SrMgLa2 [Fm-3m, No. 225]
functional: hybrid DFT (HSE06)
remark: without LO-TO splitting
highest-frequency Γ mode without LO–TO splitting: 155 cm⁻¹

B1 magnesium telluride, at 2 GPa
functional: DFT (r2SCAN)
remark: without LO-TO splitting
highest-frequency Γ mode without LO–TO splitting: 166 cm⁻¹
observed: MgTe (phase not stated) at ambient pressure: zone-centre TO phonon = 235 cm⁻¹ (300 K, Raman spectroscopy)

CaZrBi2 [R-3m, No. 166], under uniaxial strain of +2.4% in the [1-100] direction, other dimensions fixed
functional: DFT (PBEsol)
remark: without LO-TO splitting
highest-frequency Γ mode without LO–TO splitting: 176 cm⁻¹

VMo3 [Immm, No. 71]
functional: DFT (PBEsol)
remark: without LO-TO splitting
highest-frequency Γ mode without LO–TO splitting: 289 cm⁻¹

InAl2P3 [I-4m2, No. 119], at 6 GPa
functional: DFT (PBEsol)
remark: without LO-TO splitting
highest-frequency Γ mode without LO–TO splitting: 463 cm⁻¹

CaPtPb2O6 [Cmmm, No. 65], at 5 GPa
functional: DFT (PBEsol)
remark: without LO-TO splitting
highest-frequency Γ mode without LO–TO splitting: 635 cm⁻¹

MoTi2Al [Fm-3m, No. 225]
functional: DFT (r2SCAN)
remark: without LO-TO splitting
highest-frequency Γ mode without LO–TO splitting: 343 cm⁻¹

Ag2GeSSe2 [Imm2]
functional: PET-MAD-S 1.6 (machine-learned potential)
remark: without LO-TO splitting
highest-frequency Γ mode without LO–TO splitting: 305 cm⁻¹

Li3Tl [Fm-3m, No. 225], +1% biaxial (111) strain at constant perpendicular cell length
functional: DFT (r2SCAN)
remark: without LO-TO splitting
highest-frequency Γ mode without LO–TO splitting: 347 cm⁻¹

SrPbFeBiO6 [F-43m, No. 216]
functional: DFT (r2SCAN)
remark: not the ground state; doubtful: the run may have ended in a false, metastable or unconverged electronic or spin state; without LO-TO splitting
highest-frequency Γ mode without LO–TO splitting: 439 cm⁻¹

Hg5S3SeTe [R3m, No. 160]
functional: MACE-MPA-0 (machine-learned potential)
remark: without LO-TO splitting
highest-frequency Γ mode without LO–TO splitting: 251 cm⁻¹

In4Sb3P [Cm], +2% uniaxial strain along [001]
functional: DFT (PBEsol)
remark: without LO-TO splitting
highest-frequency Γ mode without LO–TO splitting: 277 cm⁻¹

Li6AsO5I [F-43m]
functional: SevenNet-l3i5 (machine-learned potential)
remark: without LO-TO splitting
highest-frequency Γ mode without LO–TO splitting: 766 cm⁻¹

Mg2As2S4BrCl [Cm, No. 8], lattice parameters set to Mg2Sb2S4BrCl values
functional: DFT (PBEsol)
remark: without LO-TO splitting
highest-frequency Γ mode without LO–TO splitting: 368 cm⁻¹

Ga2NAs [P3m1, No. 156], (11-20) in-plane biaxial strain of +1%
functional: DFT (r2SCAN)
remark: without LO-TO splitting
highest-frequency Γ mode without LO–TO splitting: 613 cm⁻¹

Nb3Au [Pm-3n], -1.5% biaxial strain in the (111) plane
functional: HISS
remark: without LO-TO splitting
highest-frequency Γ mode without LO–TO splitting: 248 cm⁻¹

chalcopyrite copper gallium sulfide, under uniaxial strain of -3% in the [110] direction, other dimensions fixed
functional: DFT (PBEsol)
remark: without LO-TO splitting
highest-frequency Γ mode without LO–TO splitting: 374 cm⁻¹
observed: unstrained CuGaS2 (chalcopyrite, I-42d): highest zone-centre phonon = 372 cm⁻¹ (Raman spectroscopy)

stannite Cu2CdSnTe4, uniaxial strain ∥ [100]: +2.25%
functional: DFT (LDA)
remark: without LO-TO splitting
highest-frequency Γ mode without LO–TO splitting: 187 cm⁻¹
observed: unstrained Cu2CdSnTe4 (I-42m): highest zone-centre phonon = 196 cm⁻¹ (powder, Raman)

InPO2 [R-3m, No. 166]
functional: SevenNet-l3i5 (machine-learned potential)
remark: doubtful: it relaxed to a cell whose proportions differ from the given one's by over 8%; without LO-TO splitting
highest-frequency Γ mode without LO–TO splitting: 666 cm⁻¹

Pb5Sn2S5Se2 [R3m]
functional: MACE-MPA-0 (machine-learned potential)
remark: without LO-TO splitting
highest-frequency Γ mode without LO–TO splitting: 252 cm⁻¹

HfO2 [P42/nmc]
functional: DFT (r2SCAN)
remark: without LO-TO splitting
highest-frequency Γ mode without LO–TO splitting: 676 cm⁻¹
observed: HfO2 (P21/c): highest zone-centre phonon = 773 cm⁻¹ (Raman scattering)

Nb5Al [Cmmm]
functional: SevenNet-l3i5 (machine-learned potential)
remark: without LO-TO splitting
highest-frequency Γ mode without LO–TO splitting: 327 cm⁻¹

SrInO6I [P312, No. 149]
functional: DFT (r2SCAN)
remark: without LO-TO splitting
highest-frequency Γ mode without LO–TO splitting: 699 cm⁻¹

carbon dioxide (CO2) [P4_2/mnm, No. 136], at 2 GPa
functional: rVV10
remark: without LO-TO splitting
highest-frequency Γ mode without LO–TO splitting: 2279 cm⁻¹
observed: CO2 (alpha-CO2 (cubic), Pa-3): highest zone-centre phonon = 2344 cm⁻¹ (film, 65 K, infrared transmission spectroscopy)

molybdenum diphosphide (MoP2) [Cmc2_1, No. 36], uniaxial strain ∥ [100]: -1%
functional: hybrid DFT (HSE06)
remark: without LO-TO splitting
highest-frequency Γ mode without LO–TO splitting: 559 cm⁻¹

WHfO4 [Imm2, No. 44], lattice parameters set to WTiO4 values
functional: DFT (PBEsol)
remark: without LO-TO splitting
highest-frequency Γ mode without LO–TO splitting: 1009 cm⁻¹

CV2 [P-3m1, No. 164]
functional: HSE12
remark: without LO-TO splitting
highest-frequency Γ mode without LO–TO splitting: 716 cm⁻¹

In3GaSe2S2 [R3m, No. 160], uniaxial strain ∥ [11-20]: +3%
functional: PET-OMat-S+D3(BJ) (machine-learned potential)
remark: without LO-TO splitting
highest-frequency Γ mode without LO–TO splitting: 279 cm⁻¹

Ba4Mg2BiAsSb2 [Pm, No. 6]
functional: hybrid DFT (HSE06)
remark: without LO-TO splitting
highest-frequency Γ mode without LO–TO splitting: 264 cm⁻¹

InAl2As3 [Imm2], at 4 GPa
functional: DFT (r2SCAN)
remark: without LO-TO splitting
highest-frequency Γ mode without LO–TO splitting: 382 cm⁻¹

BaPt3Ag2 [P6/mmm, No. 191], lattice parameters set to BaPt3Cu2 values
functional: DFT (r2SCAN)
remark: without LO-TO splitting
highest-frequency Γ mode without LO–TO splitting: 301 cm⁻¹

BeHg3S4 [I-42m, No. 121], (001) in-plane biaxial strain of -1%
functional: DFT (r2SCAN)
remark: without LO-TO splitting
highest-frequency Γ mode without LO–TO splitting: 498 cm⁻¹